Calculated properties

revTPSS predicts that B2NP (space group P3m1, No. 156) has a mean atomic volume of 9 Å^3/atom.
GGA-PBE gives ordered Al0.25Ga0.75P (space group P-43m, No. 215) (-2.4% biaxial strain in the (001) plane) a mean atomic volume of 21 Å^3/atom.
GGA-PBEsol predicts that ordered RbTa0.5Nb0.5O3 (space group Pmm2, No. 25) (at 5 GPa) has a mean atomic volume of 13 Å^3/atom.
GGA-PBEsol predicts that ZrMoP (space group P-62m, No. 189) (-1.6% biaxial strain in the (0001) plane) has a mean atomic volume of 15 Å^3/atom.
GGA-PBEsol predicts that La2NBr3 (space group Ibam) (at 3 GPa) has a mean atomic volume of 25 Å^3/atom.
GGA-PBEsol predicts that Ti2NbCo9 (space group Cmmm, No. 65) (+3.6% uniaxial strain along [100]) has a mean atomic volume of 11 Å^3/atom.
GGA-PBEsol gives Sc2In (space group P6_3/mmc, No. 194) (+1% biaxial strain in the (11-20) plane) a mean atomic volume of 23 Å^3/atom.
Experimentally, TiO2 (P42/mnm) has a volume of 10.39 Å³/atom (300 K, diffraction). PET-OMat-S (machine-learned potential) predicts that titania (space group Fd-3m, No. 227) has a mean atomic volume of 25 Å^3/atom.
GGA-PBEsol predicts that Cd3Zn3STe5 (space group Cm) (-1% biaxial strain in the (001) plane) has a mean atomic volume of 29 Å^3/atom.
Experimentally, SnO (P4/nmm) has a volume of 18.13 Å³/atom (296 K, diffraction). vdW-DF gives alpha-stannous oxide (remark: doubtful: it relaxed to a cell whose proportions differ from the given one's by over 8%) a mean atomic volume of 22 Å^3/atom.
PET-MAD-S 1.6 (machine-learned potential) predicts that V4Ag5 (space group I4/mmm, No. 139) has a mean atomic volume of 16 Å^3/atom.
GGA-PBEsol predicts that ordered Hf0.25Ti0.75O2 (space group P-4m2, No. 115) (-1% biaxial strain in the (100) plane) has a mean atomic volume of 12 Å^3/atom.
SevenNet-l3i5 (machine-learned potential) gives LiMgZnMn3O8 (space group R3m, No. 160) (-0.75% biaxial strain in the (0001) plane) a mean atomic volume of 11 Å^3/atom.
Experimentally, unstrained AuSn4 (Aea2) has a volume of 24.84 Å³/atom (diffraction). PET-MAD-S 1.6 (machine-learned potential) gives η-AuSn4 (space group Ccce, No. 68) (-2.4% biaxial strain in the (100) plane) a mean atomic volume of 25 Å^3/atom.
PET-OMat-S (machine-learned potential) predicts that ordered In2Si0.5Ge1.5O7 (space group R-3m, No. 166) (-2% uniaxial strain along [1-100]) has a mean atomic volume of 11 Å^3/atom.
When HgF2 (Fm-3m) at ambient pressure is measured, the volume is 14.17 Å³/atom (diffraction). PBE+D3(BJ) gives cubic mercury(II) fluoride (at 10 GPa) a mean atomic volume of 14 Å^3/atom.
In experiments on unstrained SrTiO3 (Pm-3m), the volume is 11.91 Å³/atom (diffraction). DFT-LDA gives cubic strontium titanium oxide (space group Pm-3m, No. 221) (+1.6% biaxial strain in the (001) plane) a mean atomic volume of 12 Å^3/atom.
AM05 gives CaPd2Cd (space group Fm-3m) a mean atomic volume of 18 Å^3/atom.
rigid-ion Morse (force field) gives CaSrZrSnO6 (space group P4/mmm, No. 123) a mean atomic volume of 14 Å^3/atom.
MACE-MPA-0 (machine-learned potential) gives NbTiO4 (space group P4/mmm, No. 123) a mean atomic volume of 10 Å^3/atom.
In experiments on TaNO (P21/c), the volume is 10.66 Å³/atom (diffraction). PET-OMat-S (machine-learned potential) predicts that β-TaNO (space group P2_1/c, No. 14) has a mean atomic volume of 11 Å^3/atom.
GGA-PBEsol predicts that ordered SrHf0.5Ti0.5O3 (space group P4mm, No. 99) (+4.5% biaxial strain in the (001) plane) has a mean atomic volume of 14 Å^3/atom.
DFT-LDA gives Mg2GeSiN4 (space group Pc) (+1.5% uniaxial strain along [100]) a mean atomic volume of 11 Å^3/atom.
PBE+D3(BJ) gives HfZrVSe6 (space group P3m1) a mean atomic volume of 22 Å^3/atom.
PET-OMat-S (machine-learned potential) gives Pb4SnS4Te (space group R3m, No. 160) (+3% uniaxial strain along [010]) a mean atomic volume of 28 Å^3/atom.
In the lab, unstrained PtZn (P4/mmm) shows a volume of 14.40 Å³/atom (diffraction). PET-OMat-S (machine-learned potential) gives L10 PtZn (space group P4/mmm) (+1% biaxial strain in the (001) plane) a mean atomic volume of 15 Å^3/atom.
GGA-PBE gives cubic double perovskite Ba2BiTaO6 a mean atomic volume of 16 Å^3/atom.
r²SCAN predicts that PdNi3Ge2Si2 (space group Pm, No. 6) has a mean atomic volume of 13 Å^3/atom.
PET-MAD-S 1.6+D3(BJ) (machine-learned potential) gives MoWS4 (space group P-6m2) (+1% biaxial strain in the (0001) plane) a mean atomic volume of 18 Å^3/atom.
DFT-LDA predicts that BaLi2Se2 (space group I4/mmm, No. 139) has a mean atomic volume of 22 Å^3/atom.
r2SCAN+D3(BJ) gives ordered Hf0.5Zr0.5TaSe4 (space group P2/m, No. 10) (+3% biaxial strain in the (001) plane) a mean atomic volume of 25 Å^3/atom.
GGA-PBE gives CuBC (space group P-6m2, No. 187) a mean atomic volume of 9 Å^3/atom.